crystal, space group, system, experiment, functional, calculated bandgap [eV]
Cu2GeAs2, I-42d, -, -, MS2, 0.00
Ir3Co4, "Immm, orthorhombic", under 3 GPa, -, BEEF-vdW, 0.00
MnCo2Al, "P4/mmm, tetragonal", -, -, DFT (r2SCAN), 0.00
V2RhCo, "P4/mmm, tetragonal", fixed V2RhPt cell, -, SCAN+rVV10, 0.00
RbKCdO2, "I4mm, tetragonal", (001) plane strained biaxially by +3%, -, r2SCANh, 2.77
TiRhCoGe, R3m, +0.8% biaxial strain in the (0001) plane, -, hybrid DFT (HSE06), 0.89
Lu2S3, "Pnma, orthorhombic", "ε_[001] = +1%, uniaxial", "unstrained Lu2S3 (R-3c): band gap = 3.44 eV (295 K, optical absorption edge)", HSEsol, 1.45
K2PdSe2, "Cmc2_1, orthorhombic", fixed K2PdS2 cell, -, DFT (LDA), 0.94